{"compound": "Nb5Ti", "space_group": "Cmmm, no. 65", "system": "at 10 GPa", "method": "DFT-PBEsol", "calculated band gap [eV]": 0.00}
{"compound": "As4BaMg2Sr3", "space_group": "Cm, no. 8", "method": "evGW@r2SCAN", "calculated direct band gap [eV]": 1.796}
{"compound": "Ge2S2SeSn2Te", "space_group": "Pm, no. 6", "method": "DFT (r2SCAN)", "remark": "doubtful: it includes the strain energy of another functional's geometry", "mixing enthalpy with respect to Pmn21 SnGeSSe and Pmn21 SnGeSTe [meV per atom]": 4.070}
{"compound": "CLa", "space_group": "I4/mmm, no. 139", "method": "optPBE-vdW", "enthalpy of formation [eV per atom]": 0.12}
{"compound": "Au2GeMgO4", "space_group": "I-4, no. 82", "system": "same cell size and shape as MgAg2GeO4", "method": "DFT-PBEsol", "remark": "without LO-TO splitting", "maximum zone-center phonon frequency (no LO-TO splitting) [cm-1]": 738}
{"compound": "AgHfPd3Zr", "space_group": "Imm2, no. 44", "method": "OFR2", "near-Fermi-level density of states (DOS, window half-width ≈ 0.4 eV) [states/eV per atom]": 0.412}
{"compound": "Hg4MgSTe4", "space_group": "I-4m2, no. 119", "system": "at 6 GPa", "method": "hybrid DFT (HSE06)", "calculated direct band gap [eV]": 0.787}
{"compound": "ZrGeO4", "space_group": "Cmmm", "method": "AM05", "average electron effective mass [m₀]": 0.38}
{"compound": "LaSe3Y", "space_group": "Fdd2, no. 43", "method": "rVV10", "average electron effective mass [m₀]": 0.52}
{"compound": "CGa2Ti6", "space_group": "P4/mmm, no. 123", "method": "r2SCAN-L", "near-Fermi-level density of states (DOS, window half-width ≈ 0.2 eV) [states/eV per atom]": 1.018}
{"compound": "SSr3Te2", "space_group": "I4/mmm, no. 139", "method": "DFT (LDA)", "remark": "doubtful", "average electron effective mass [m₀]": 0.32}
{"compound": "NaLiTeO4", "space_group": "I-4", "method": "PBEsol+D3(BJ)", "remark": "doubtful: it relaxed to a cell whose proportions differ from the given one's by over 8%", "volume [Å³/atom]": 15.5}
{"compound": "AgCo8Pd", "space_group": "C2/m, no. 12", "method": "DFT-PBEsol", "near-Fermi-level density of states (DOS, window half-width ≈ 0.4 eV) [states/eV per atom]": 1.049, "DOS spin polarization near EF [%]": -66.85, "GH [GPa]": 89.94, "VRH Young's modulus [GPa]": 235.8, "highest Γ-point phonon frequency of the simulation cell [cm-1]": 295.4, "largest atomic spin magnetic moment [μB]": 1.741}
{"compound": "Cu2GeSe2Te2Zn", "space_group": "Fmm2, no. 42", "method": "LAK", "remark": "doubtful: it includes the strain energy of another functional's geometry", "enthalpy of formation [eV per atom]": -0.33}
{"compound": "CsRbLi4BiSb", "space_group": "Pmm2", "system": "at 2 GPa", "method": "DFT-PBEsol", "volume [Å³/atom]": 27.7}
{"compound": "La2NiCuGe2", "space_group": "P-6m2", "method": "DFT (r2SCAN)", "volume [Å³/atom]": 21.7}
{"compound": "In4Sn", "space_group": "C2/m", "method": "hybrid DFT (HSE06)", "calculated band gap [eV]": 0.00}
{"compound": "Ge3SiSn4", "space_group": "P3m1, no. 156", "method": "hybrid DFT (HSE06)", "lowest optical phonon frequency at Γ (imaginary shown as negative) [cm-1]": 40.30}
{"compound": "GaMgZn", "space_group": "P6_3/mmc, no. 194", "method": "HSEsol", "volume [Å³/atom]": 17.4}
{"compound": "D019 MoRh3", "space_group": "P6_3/mmc, no. 194", "method": "HSE12s", "volume [Å³/atom]": 13.6, "experimental value": "volume 14.02 Å³/atom (diffraction)"}
{"compound": "Hg2GaAl", "space_group": "C2/m", "method": "HSE03", "bulk modulus [GPa]": 48}
{"compound": "PdPt2Se8Sn", "space_group": "P-1, no. 2", "method": "rVV10", "bulk modulus [GPa]": 50}
{"compound": "CN3Ta3Ti", "space_group": "P4mm, no. 99", "method": "PET-OMAD-S (machine-learned potential)", "elastic stiffness coefficient c44 [GPa]": 98.14, "Poisson's ratio (Voigt–Reuss–Hill average)": 0.299, "speed of sound (longitudinal, polycrystalline) [km/s]": 6.045, "isotropic aggregate VS [km/s]": 3.235, "θD^el [K]": 493.6}
{"compound": "Ti3Mo3C4N2", "space_group": "P4mm", "method": "DFT (LDA)", "near-Fermi-level density of states (DOS, window half-width ≈ 0.4 eV) [states/eV per atom]": 0.483}